compound & symmetry & case & experimental value & theory & remark & result \\
\hline
PbSiGe$_2$ & P3m1, No. 156 & - & - & DFT-PBEsol & - & E$_f$ 0.26 eV atom⁻¹ \\
GeSi$_2$O$_6$ & C2, No. 5 & -1% axial strain in the [001] direction & - & rigid-ion Morse (force field) & without LO-TO splitting & top zone-centre optical mode 1047 1/cm \\
gallium telluride & R3m, No. 160 & - & GaTe (monoclinic, C2/m): highest zone-centre phonon = 283.8 cm⁻¹ (angle-resolved polarized Raman) & PET-MAD-S 1.6+D3(BJ) (machine-learned potential) & without LO-TO splitting & top zone-centre optical mode 292 1/cm \\
VMoSe2Te2 & P3m1 & on the lattice of WMoSe2Te2 & - & rev-vdW-DF2 & - & electronic DOS in a window of about ±0.2 eV centered on the Fermi energy 0.291 states/eV per atom; DOS spin polarization near E$_F$ -30.09 %; largest local spin magnetic moment μ$_{spin}$ 0.784 μ_B \\
HfSeTe & P2$_1$/m, No. 11 & - & - & DFT-PBEsol & doubtful: it includes the strain energy of another functional's geometry & E − E(P3m1 ordering) 2.764 meV per atom \\
CuSbBr4 & P2/m & - & - & DFT (LDA) & - & calculated E$_g$ (direct) 0.804 eV \\
Mg$_5$S$_2$Se$_2$Te & I4mm, No. 107 & - & - & DFT-PBEsol & - & E$_f$ -1.21 eV atom⁻¹ \\
Co$_3$Ti$_3$Ge$_2$Si & P$\bar{6}$2m, No. 189 & biaxially strained by -3% in the (0001) plane & - & MACE-MPA-0 (machine-learned potential) & - & elastic strain energy 13.86 meV per atom; mean in-plane stress σ$_∥$ (positive = tensile) -6.248 GPa \\
ordered Hf$_{0.75}$Zr$_{0.25}$O$_2$ & P$\bar{4}$m2, No. 115 & - & - & HSE06@PBE & - & calculated band gap 6.40 eV \\
Ga$_3$InSe$_2$S$_2$ & P3m1, No. 156 & - & - & PET-OMAD-S+D3(BJ) (machine-learned potential) & - & bulk modulus B$_0$ 39 GPa \\
MoWSeSTe$_2$ & P3m1, No. 156 & -1.6% axial strain in the [11$\bar{2}$0] direction & - & rev-vdW-DF2 & doubtful & conduction-band effective mass 0.54 m₀ \\
Pd$_2$CoFe$_2$ & I4mm, No. 107 & lattice fixed to that of Fe$_2$CoNi$_2$ & - & DFT-PBEsol & - & total magnetic moment per atom 1.52 Bohr magnetons per atom \\